DFT results

Ta2Mo (space group C2/m), (100) surface, 8.0 Å film
functional: r2SCAN+SOC
E_vac − EF: 3.95 eV

GaCoMn (space group I4mm, tetragonal), (110) facet, 10.4 Å thin film
functional: HSE06
E_vac − EF: 4.54 eV

Co3Ru2 (space group C2/m, monoclinic), (100) facet, 7.2 Å thin film
functional: GGA-PBEsol
E_vac − EF: 4.88 eV

Mg2Rh3In (space group P4/mmm), (110) surface, 8.9 Å film
functional: GGA-PBEsol
E_vac − EF: 4.40 eV

In2Ag3Au4, slab model of the (001) surface, slab thickness of about 8 Å, indexed in the ordered cell, Ag atoms nearest the surface replaced with Sn
functional: r²SCAN
E_vac − EF: 4.65 eV

PdRh4Ta5 (space group P4/mmm, tetragonal), (110) facet, 8.0 Å thin film
functional: GGA-PBEsol
E_vac − EF: 4.50 eV

La5Mg6Sr, slab model of the (001) surface, slab thickness ca. 8 Å, Miller indices {110} referred to the underlying cubic lattice
functional: HISS
E_vac − EF: 3.36 eV

Au2Sb (space group P63/mmc), (0001) surface, 8.6 Å film
functional: r²SCAN
E_vac − EF: 4.63 eV

Pt4Mo5 (space group I4/mmm, tetragonal), (110) facet, 11.8 Å thin film
functional: r2SCAN+SOC
E_vac − EF: 4.52 eV

Sn7Y3 (space group Cmmm, orthorhombic), (100) facet, 6.5 Å thin film
functional: r²SCAN
E_vac − EF: 3.92 eV

Al2AuTi3 (space group Cmmm, orthorhombic), (010) facet, 11.7 Å thin film
functional: HSE06
E_vac − EF: 4.10 eV

NiBaGe (space group Pnma, orthorhombic), (100) facet, 5.9 Å thin film
functional: optB88-vdW
E_vac − EF: 2.17 eV

U3Si (space group I4/mcm), (101) surface, 9.7 Å film
functional: GGA-PBEsol
E_vac − EF: 3.61 eV

Ga3PtBa (space group I4mm, tetragonal), (100) facet, 11.2 Å thin film
functional: optB88-vdW
E_vac − EF: 3.71 eV

BiTeSe4 (space group P2/m), sheet, 2 layers
functional: r²SCAN
E_vac − EF: 5.83 eV

Pb2Ti6O (space group P-3m1, trigonal), (10-10) facet, 10.3 Å thin film
functional: vdW-DF2
E_vac − EF: 4.33 eV

V5Sb4 (space group I4/m), (110) surface, 6.9 Å film
functional: GGA-PBEsol
E_vac − EF: 4.39 eV

GaInAu3Sb, slab model of the (100) surface, slab thickness of about 8 Å, indexed in the ordered cell, In atoms nearest the surface replaced with Cd
functional: GGA-PBEsol
E_vac − EF: 4.29 eV

Y3RhPd2In2Sn (space group Amm2), (010) surface, 19.7 Å film
functional: HSE12s
E_vac − EF: 3.52 eV

ZnAg4Ca5 (space group P4/mmm, tetragonal), (101) facet, 7.2 Å thin film
functional: r2SCAN+rVV10
E_vac − EF: 3.24 eV

tin (space group Pa-3, cubic), (110) facet, 4.2 Å thin film
functional: HSE06
remark: doubtful: the cells may differ in a second way, such as a distortion that only some of them made, so their differences needn't come from the stated change
E_vac − EF: 4.64 eV
experimental value: Sn (I41/amd): work function 4.42 eV

Al5Ru6Nb (space group Immm, orthorhombic), (001) facet, 12.7 Å thin film
functional: SG4
E_vac − EF: 4.67 eV

Ni5Ir (space group P-62m, hexagonal), (10-10) facet, 15.0 Å thin film
functional: LDA
E_vac − EF: 4.78 eV

Pt2Cu (space group Cmcm), (001) surface, 7.7 Å film
functional: HSE06
E_vac − EF: 5.28 eV